DFT results

We ran bond-order (force field) on a (10-10)-oriented wurtzite GaAs surface (13.7 Å thick) and found that its surface energy per unit area is 0.94 J/m². As measured, GaAs (zinc-blende, F-43m) has a surface energy of 0.86 J/m² ((110) face).
When Ge substituting for Al in In2AlAsSb2 (Imm2) (under -4.5% of biaxial strain in the (001) plane ({001} on the underlying tetragonal axes), 1 in 5) is calculated with PET-OMAD-S (machine-learned potential), the substitutional energy is 0.92 eV.
We ran optB88-vdW on the (11-20) surface of wurtzite GaP (P63mc) (15.3 Å film) and found that its E_vac − E_CBM is 3.95 eV. Measurements on GaP (F-43m) find an electron affinity of 4 eV (300 K).
When ThSc (P4/mmm) is calculated with r2SCAN+rVV10, the cell volume per atom is 28.3 Å^3/atom.
When a neutral Zr vacancy in Hf3Zr2N5 (R-3m) (30-atom cell) is calculated with optB88-vdW, the density of states within about 0.4 eV of the Fermi energy is 0.263 states/eV per atom.
When a sheet of 1T-TaS2 (P-3m1) (2 layers) is calculated with DFT-PBE, the WF is 5.13 eV. Measurements on TaS2 (P-3m1) find a work function of 5.2 eV.
We ran DFT-PBE on a (100)-oriented o-HfO2 surface (No. 29) (7.9 Å thick) and found that its E_vac − E_CBM is 2.95 eV. When HfO2 (phase not stated) is measured, the electron affinity is 2.7 eV.
When a sheet of Mo1 Re1 S4 (No. 8) (layer number N = 1) is calculated with PET-OMat-S (machine-learned potential) (remark: doubtful: it includes the strain energy of another functional's geometry), the ΔE_f is -0.63 eV per atom.
When fcc NbH2 is calculated with DFT (LDA), the density of states within about 0.4 eV of the Fermi energy is 0.350 states/eV per atom.
When neutral antisite Se on the Ni sublattice (Se_Ni) in ullmannite-type NiSbSe (24-atom supercell, referenced to the pure elements) is calculated with DFT (r2SCAN), the formation energy E_f is 1.80 eV.
When a sheet of HfSn3S4Se2Te2 is calculated with DFT-PBE, the density of states within about 0.4 eV of the Fermi energy is 0.253 states/eV per atom and the ΔE_mix vs. isostructural 2D Sn2S2SeTe and 2D Hf2S2SeTe is 14.62 meV per atom.
When substitutional Fe on the Ta site (Fe_Ta) in Ta1 Te4 W1 (No. 187) (1 in every 4 substituted) is calculated with MACE-MPA-0 (machine-learned potential) (remark: doubtful: it includes the strain energy of another functional's geometry), the substitutional energy is 1.37 eV.